Calculated properties

Er2CoGe6 [Cmce] was studied in r²SCAN+rVV10, where its volume equals 18 Å³ per atom.
Within r²SCAN, hafnium(IV) silicate [F-43m] is found to have a volume of 23 Å³ per atom. In experiments on HfSiO4 (I41/amd), the volume is 10.73 Å³/atom (diffraction).
Within HSE, MoO(SO4) [P-1] is found to have a volume of 13 Å³ per atom.
Sr2Zr7O16 [R-3] was studied in HSEsol, where its volume equals 12 Å³ per atom.
Mg8Cd7ZnSe8S8 [Cm] was studied in HSEsol, where its volume equals 25 Å³ per atom.
Within r²SCANh, Bi15Sc16AlO48 [R3] is found to have a volume of 13 Å³ per atom.
Bi16FeSn15O56 [P-1] was studied in r²SCAN, where its volume equals 14 Å³ per atom.
Within r²SCAN, Cu2ZnGeTe3S [P1] is found to have a volume of 25 Å³ per atom.
TaMoN2 [Pmmn] was studied in r²SCAN, where its volume equals 10 Å³ per atom.
CaZrV2O8 [C2/c] was studied in r²SCAN+rVV10, where its volume equals 13 Å³ per atom.
Within r²SCAN, Sr12Co10O27 [P1] is found to have a volume of 13 Å³ per atom.
Ca5ZnO6 [C2] was studied in r²SCAN+rVV10, where its volume equals 13 Å³ per atom.
Within r²SCAN+rVV10, PrZnSbO [P4/nmm] is found to have a volume of 21 Å³ per atom.
Sc3AlO6 [Ia-3] was studied in r²SCAN+rVV10, where its volume equals 11 Å³ per atom.
Within r²SCAN+rVV10, Zn2SiSe4 [I-4] is found to have a volume of 23 Å³ per atom.
Within r²SCAN+rVV10, ZnFeCrO4 spinel [Imma] is found to have a volume of 10 Å³ per atom.